Q: What does r2SCAN meta-GGA give for FeTiB4 (P6/mmm)?
A: The maximum atomic magnetic moment μ_max is 2.17 Bohr magnetons, the saturation magnetic polarisation Js is 0.49 T, the abs(P(EF)) is 77 % and the ferromagnetic stabilization energy relative to the lowest competing magnetic order is 51 meV per magnetic atom.

Q: What does r²SCAN+U give for BeCoF4 (I-4) (remark: the magnetic order is undecided)?
A: The maximum atomic magnetic moment μ_max is 2.56 Bohr magnetons, the saturation magnetic polarisation Js is 0.36 T and the ferromagnetic stabilization energy relative to the lowest competing magnetic order is 0.0 meV per magnetic atom.

Q: What does r2SCAN meta-GGA give for half-Heusler CoNbSb?
A: The maximum atomic magnetic moment μ_max is 0.62 Bohr magnetons, the saturation magnetic polarisation Js is 0.22 T, the abs(P(EF)) is 92 % and the ferromagnetic stabilization energy relative to the lowest competing magnetic order is 21 meV per magnetic atom.

Task: estimate the r²SCAN+U result for Na3Mn2Cl8 (C2/c) (remark: the magnetic order is undecided).
Answer: maximum atomic magnetic moment μ_max 4.33 Bohr magnetons, saturation magnetic polarisation Js 0.34 T, abs(P(EF)) 100 % and ferromagnetic stabilization energy relative to the lowest competing magnetic order 0.0 meV per magnetic atom

Task: estimate the r2SCAN meta-GGA result for AuPdF5 (P-1).
Answer: maximum atomic magnetic moment μ_max 1.25 Bohr magnetons, saturation magnetic polarisation Js 0.00 T and ferromagnetic stabilization energy relative to the lowest competing magnetic order -135 meV per magnetic atom

Task: estimate the r2SCAN meta-GGA result for Sr3RhO6 (R-3c).
Answer: maximum atomic magnetic moment μ_max 1.23 Bohr magnetons, saturation magnetic polarisation Js 0.00 T and ferromagnetic stabilization energy relative to the lowest competing magnetic order -16 meV per magnetic atom

Task: estimate the r²SCANh result for GaNiF6 (P-1).
Answer: maximum atomic magnetic moment μ_max 0.90 Bohr magnetons, saturation magnetic polarisation Js 0.13 T and ferromagnetic stabilization energy relative to the lowest competing magnetic order 0.0 meV per magnetic atom

Task: estimate the r²SCAN+U result for FeOCl (Pmn21).
Answer: maximum atomic magnetic moment μ_max 3.74 Bohr magnetons, saturation magnetic polarisation Js 0.00 T and ferromagnetic stabilization energy relative to the lowest competing magnetic order -213 meV per magnetic atom

Task: estimate the r²SCAN+U result for K2CoVCl6 (R-3).
Answer: maximum atomic magnetic moment μ_max 2.69 Bohr magnetons, saturation magnetic polarisation Js 0.29 T and ferromagnetic stabilization energy relative to the lowest competing magnetic order 2 meV per magnetic atom

Task: estimate the r²SCAN+U result for MnNiF6 (C2/m).
Answer: maximum atomic magnetic moment μ_max 2.57 Bohr magnetons, saturation magnetic polarisation Js 0.59 T and ferromagnetic stabilization energy relative to the lowest competing magnetic order 7 meV per magnetic atom
As measured, MnNiF6 (phase not stated) has a saturation moment per atom of 0.569 μB (4.2 K).

Task: estimate the r²SCAN+rVV10 result for pyrite-type NiSe2 (Pa-3).
Answer: maximum atomic magnetic moment μ_max 1.19 Bohr magnetons, saturation magnetic polarisation Js 0.00 T and abs(P(EF)) 0.0 %

Task: estimate the r²SCAN+rVV10 result for CuRb4O2Br2 (Ibam).
Answer: maximum atomic magnetic moment μ_max 0.58 Bohr magnetons, saturation magnetic polarisation Js 0.00 T and ferromagnetic stabilization energy relative to the lowest competing magnetic order -8 meV per magnetic atom

Q: What does r2SCAN meta-GGA give for MnNaO2 (C2/c)?
A: The maximum atomic magnetic moment μ_max is 3.23 Bohr magnetons, the saturation magnetic polarisation Js is 0.00 T and the ferromagnetic stabilization energy relative to the lowest competing magnetic order is -40 meV per magnetic atom.
In the lab, MnNaO2 (C2/m) shows an ordered moment of 2.92 μB (for Mn).

Q: What does r²SCAN+U give for SrCaMn2O6 (P-6m2)?
A: The maximum atomic magnetic moment μ_max is 2.51 Bohr magnetons, the saturation magnetic polarisation Js is 0.00 T and the ferromagnetic stabilization energy relative to the lowest competing magnetic order is -115.6 meV per magnetic atom.

Task: estimate the r²SCAN+rVV10 result for CoO2 (Pbcn).
Answer: maximum atomic magnetic moment μ_max 0.45 Bohr magnetons, saturation magnetic polarisation Js 0.47 T, abs(P(EF)) 100 % and ferromagnetic stabilization energy relative to the lowest competing magnetic order 45 meV per magnetic atom

Q: What does DFT (PBEsol) give for CoV4Ge3 (P-31m) (remark: the magnetic order is undecided)?
A: The maximum atomic magnetic moment μ_max is 0.79 Bohr magnetons, the saturation magnetic polarisation Js is 0.00 T, the abs(P(EF)) is 0.0 % and the ferromagnetic stabilization energy relative to the lowest competing magnetic order is -1 meV per magnetic atom.

Task: estimate the r2SCAN meta-GGA result for LiEuZn3O5 (R3m) (remark: the magnetic order is undecided).
Answer: maximum atomic magnetic moment μ_max 5.92 Bohr magnetons, saturation magnetic polarisation Js 0.56 T and ferromagnetic stabilization energy relative to the lowest competing magnetic order 0.0 meV per magnetic atom

Task: estimate the r²SCAN+U result for TiMnO4 (C2/m).
Answer: maximum atomic magnetic moment μ_max 2.65 Bohr magnetons, saturation magnetic polarisation Js 0.00 T and ferromagnetic stabilization energy relative to the lowest competing magnetic order -2 meV per magnetic atom

Q: What does r2SCAN meta-GGA give for FeSrO2F (P4/mmm)?
A: The maximum atomic magnetic moment μ_max is 3.77 Bohr magnetons, the saturation magnetic polarisation Js is 0.00 T and the ferromagnetic stabilization energy relative to the lowest competing magnetic order is -196 meV per magnetic atom.

Task: estimate the r2SCAN meta-GGA result for VMn2B3 (Cmcm) (remark: the magnetic order is undecided).
Answer: maximum atomic magnetic moment μ_max 2.07 Bohr magnetons, saturation magnetic polarisation Js 0.00 T, abs(P(EF)) 0.0 % and ferromagnetic stabilization energy relative to the lowest competing magnetic order -3.7 meV per magnetic atom

Q: What does r2SCAN meta-GGA give for Cm6WO12 (R-3)?
A: The maximum atomic magnetic moment μ_max is 6.29 Bohr magnetons, the saturation magnetic polarisation Js is 0.00 T and the ferromagnetic stabilization energy relative to the lowest competing magnetic order is -28 meV per magnetic atom.

Task: estimate the r²SCAN+U result for LiCoSO3F3 (P-1).
Answer: maximum atomic magnetic moment μ_max 2.61 Bohr magnetons, saturation magnetic polarisation Js 0.00 T and ferromagnetic stabilization energy relative to the lowest competing magnetic order -1 meV per magnetic atom

Task: estimate the DFT (PBE) result for GdBaF5 (C2/c).
Answer: maximum atomic magnetic moment μ_max 6.83 Bohr magnetons, saturation magnetic polarisation Js 0.73 T and ferromagnetic stabilization energy relative to the lowest competing magnetic order -0.2 meV per magnetic atom

Task: estimate the r²SCAN+U result for Pb2MnWO6 (Pnma).
Answer: maximum atomic magnetic moment μ_max 4.19 Bohr magnetons, saturation magnetic polarisation Js 0.00 T and ferromagnetic stabilization energy relative to the lowest competing magnetic order -4 meV per magnetic atom